{"formula": "molybdenum oxide Mo₃O₅", "sg": "P2₁/c, no. 14", "xc": "r²SCAN+U", "magnetic moment per atom [μB/atom]": 0.2}
{"formula": "Cr₂Be intermetallic", "sg": "I4/mcm, no. 140", "xc": "r2SCAN meta-GGA", "maximum local magnetic moment [Bohr magnetons]": 2.67, "μ_0M [T]": 0.00, "Fermi-level spin polarization magnitude [%]": 0.00, "energy gain of the FM state over the most stable alternative spin configuration [meV per magnetic atom]": -171}
{"formula": "Ge2TaO6", "sg": "C2", "xc": "r2SCAN meta-GGA", "E_form [eV per atom]": -2.2}
{"formula": "indium tungsten nitride InWN₃", "sg": "R-3, no. 148", "xc": "r2SCAN meta-GGA", "magnetic moment per atom [μB/atom]": 0.0}
{"formula": "rock-salt chromium(III) nitride", "sg": "Fm-3m, no. 225", "xc": "HSE06 hybrid DFT", "Heyd–Scuseria–Ernzerhof (HSE06) bulk modulus B [GPa]": 277, "elastic shear modulus μ at the HSE06 level [GPa]": 210, "Young's modulus calculated with HSE06 [GPa]": 504, "observed": "bulk modulus 257 GPa (powder, 300 K, synchrotron X-ray diffraction in a large-volume press), Young's modulus 400 GPa (298 K)"}
{"formula": "Be2SiO4", "sg": "Pnnm", "xc": "HSE06 hybrid DFT", "calculated direct gap E_g^dir [eV]": 7.81, "observed": "Be2SiO4 (R-3): band gap 8.5 eV (single crystal, 300 K, estimate from VUV reflection and luminescence excitation spectra)"}
{"formula": "Fe₃Ge₂Sc₂Si₃", "sg": "P4/mnc, no. 128", "xc": "r2SCAN meta-GGA", "E_form [eV per atom]": -0.4}
{"formula": "iron scandium oxide FeSc₃O₆", "sg": "Pna2₁, no. 33", "xc": "r²SCAN+U", "volume [Å3/atom]": 12}